Computed values

formula & symmetry & method & bulk modulus [GPa] & expt. \\
\hline
2H delafossite CuAlO$_2$ & - & DFT (PBEsol) & 182 & CuAlO2 (R-3m): bulk modulus 200 GPa (high-pressure X-ray diffraction) \\
AgCdBeAlS4 & I-4 & r²SCAN+rVV10 & 78 & - \\
Ti$_9$C$_2$O$_4$ & P$\bar{3}$c1 & r2SCAN meta-GGA & 213 & - \\
RbHgI3 & P21/c & r²SCAN+rVV10 & 12 & - \\
Cu2SnTe3 & Imm2 & r²SCAN+rVV10 & 54 & - \\
Mo$_2$PS$_2$ & P6$_3$/mmc & r2SCAN meta-GGA & 53 & - \\
ZnNiGeO4 & P4122 & r²SCAN+U & 193 & - \\
tapiolite FeTa$_2$O$_6$ & - & r²SCAN+U & 206 & - \\
TmRhSn & P$\bar{6}$2m & r2SCAN meta-GGA & 122 & - \\
WBTe$_3$ & P$\bar{3}$m1 & r²SCAN+D4 & 37 & - \\
BiAs$_3$O$_6$ & P$\bar{3}$ & r²SCAN+rVV10 & 18 & - \\
NaGaGe$_2$Se$_6$ & Cc & r²SCAN+rVV10 & 24 & - \\
IrPtGe$_2$ & P2$_1$/m & r2SCAN meta-GGA & 180 & - \\
CdZn$_2$SiAs$_2$S$_2$ & P$\bar{4}$m2 & r2SCAN meta-GGA & 72 & - \\
KSc$_5$As$_4$Te$_2$ & P$\bar{3}$m1 & r2SCAN meta-GGA & 63 & - \\
RuPd$_7$Si$_4$ & P$\bar{4}$3m & r2SCAN meta-GGA & 182 & - \\
BeAuF$_7$ & P3 & r²SCAN+rVV10 & 18 & - \\
Ba$_2$ScMoO$_6$ & I4/mmm & r²SCAN+U & 159 & - \\
CaPd$_3$Se$_4$ & Pm$\bar{3}$n & r2SCAN meta-GGA & 88 & - \\
Sr$_2$AlCrO$_5$ & Ima2 & r2SCAN meta-GGA & 137 & - \\
Li$_2$PbTeO$_6$ & R3 & r²SCAN+rVV10 & 76 & - \\
PdTeS & P3m1 & r²SCAN+rVV10 & 73 & - \\
ZnGe$_2$P$_2$ & I4$_1$/amd & r2SCAN meta-GGA & 79 & - \\
Mo$_2$Ga$_2$C & P6$_3$/mmc & r2SCAN meta-GGA & 166 & bulk modulus 139 GPa (synchrotron X-ray diffraction in a diamond anvil cell) \\